Computed values

MACE-MPA-0 (machine-learned potential) gives Ga₂In₅As₂Sb₅ (R3m) (pressurized to 1 GPa) a mean atomic volume of 31.8 Å3/atom.
DFT (r2SCAN) gives Hf₄Zn₂Cd₅ (P2/m) (at the lattice parameters of Hf₄Zn₂In₅) an electronic density of states near the Fermi level (within about 0.4 eV) of 0.751 states/eV per atom.
TASK gives molysite (FeCl3) (R-3) (remark: not the ground state) a max. atomic spin moment m_s of 4.131 μ_B. In the lab, it shows an ordered moment of 4.3 μB (for Fe, 4.2 K, neutron diffraction).
vdW-DF2 gives HfW₂O₈ (P-3m1) a second-order elastic constant C13 of 22.98 GPa, a second-order elastic constant C33 of 20.10 GPa, a second-order elastic constant C44 of 12.59 GPa and a VRH Poisson's ratio of 0.298.
WC predicts that CuSbTe₂ (Cmmm) has a K_0 of 71 GPa.
PET-OMat-S (machine-learned potential) gives GdTe₂ (P4/nmm) (+2% [001] uniaxial strain, lateral dimensions fixed) an E(ε) − E(0) of 3.318 meV/atom and a uniaxial normal stress (compression negative) of 1.706 GPa.
DFT (PBEsol) gives CrPt₆Bi (P4/mmm) a ρ of 18.66 g/cm^3, a mean nearest-neighbour distance of 2.744 Å, a cell parameter a of 3.964 Å, a c lattice constant of 8.106 Å and a mean distance d_avg of the 12 nearest atoms from the Bi site of 2.901 Å.
hybrid DFT (HSE06) predicts that CoNi₄Al₅ (P3m1) has a net spin moment of 0.27 μB per atom.
DFT (PBEsol) gives Mg₃Cd₃Se₂Te₄ (P3m1) a ΔH_f of -0.70 eV per atom.
MEAM (force field) gives Cr₃Fe (Pm-3n) (remark: without LO-TO splitting) a highest-frequency Γ mode without LO–TO splitting of 387 cm-1.
DFT (LDA) predicts that Mg₆Si₂NF (Fm-3m) ((111) biaxial strain, ε = +1.6%) has a mean atomic volume of 15.3 Å3/atom.
DFT (r2SCAN) gives alpha-GaCuO₂ a ρ of 6.302 g/cm^3, a mean nearest-neighbour distance of 1.884 Å, a cell parameter a of 2.966 Å, a c lattice constant of 17.15 Å and a mean distance d_avg of the 6 nearest atoms from the Ga site of 1.987 Å. In experiments on GaCuO2 (R-3m), the density is 6.034 g/cm³ (X-ray) and a = 2.977, c = 17.171 Å (delafossite).
hybrid DFT (HSE06) predicts that LuBiC₃N₆ (R3) ((0001)-plane biaxial strain: +2%, cell clamped out of plane) has a mean nearest-neighbour distance of 1.413 Å, a shortest bond length from N to its first coordination sphere of 1.203 Å and a maximum first-shell N–neighbour separation r_max of 1.245 Å.
SevenNet-l3i5 (machine-learned potential) predicts that Ti₃Ir₂NiPb₂Si (Amm2) has a mean atomic volume of 17.5 Å3/atom.
hybrid DFT (HSE06) gives scheelite-type BaMoO₄ (-1.5% axial strain in the [100] direction) a mean atomic volume of 16.8 Å3/atom. Measurements on unstrained BaMoO4 (I41/a) find a volume of 16.67 Å³/atom (298 K, diffraction).
PET-OMat-S (machine-learned potential) predicts that MnAl₂Ge (Cmcm) ((010) biaxial strain, ε = -3%) has an E(ε) − E(0) of 18.54 meV/atom and an average of the two in-plane principal stresses (tension taken as positive) of -7.034 GPa.
DFT (r2SCAN) predicts that TaAg (Cmme) has a polycrystalline transverse sound velocity of 1.766 km s⁻¹ and a θ_D from elastic constants of 227.8 K.
EAM (force field) predicts that Ti₂W₅ (C2/m) (-1.6% axial strain in the [010] direction) has an E(ε) − E(0) of 3.795 meV/atom and a uniaxial normal stress (compression negative) of -4.649 GPa.
PET-OMat-S (machine-learned potential) gives Fe₃Ni₅ (P4/mmm) a lowest optical phonon frequency at Γ (imaginary shown as negative) of 84.80 cm-1.
hybrid DFT (HSE06) predicts that ZnO (P3m1) (+1.2% biaxial strain in the (0001) plane) has a theoretical energy band gap of 2.44 eV. Experiment gives unstrained ZnO (phase not stated) a band gap of 3.2 eV (near room temperature).
PBEsol+DMFT predicts that MnPd₃Zn₄ (P4/mmm) ((001) biaxial strain, ε = +2%) has a theoretical energy band gap of 0.00 eV.
PET-OMat-S (machine-learned potential) gives W₃Ag₂Ni (P4/mmm) a polycrystalline shear modulus in the Voigt-Reuss-Hill approximation of 47.20 GPa, an isotropic Young's modulus in the Voigt–Reuss–Hill (VRH) scheme of 131.1 GPa, a second-order elastic constant C11 of 367.4 GPa, a second-order elastic constant C12 of 101.5 GPa, a second-order elastic constant C13 of 154.0 GPa and a second-order elastic constant C33 of 239.8 GPa.
DFT (r2SCAN) gives Zr₄PtIn₂Ga (P4/mmm) a theoretical energy band gap of 0.00 eV.
hybrid DFT (HSE06) gives W₂RuPt (P4/mmm) an average band velocity magnitude at E_F of 8.551 10⁵ m/s.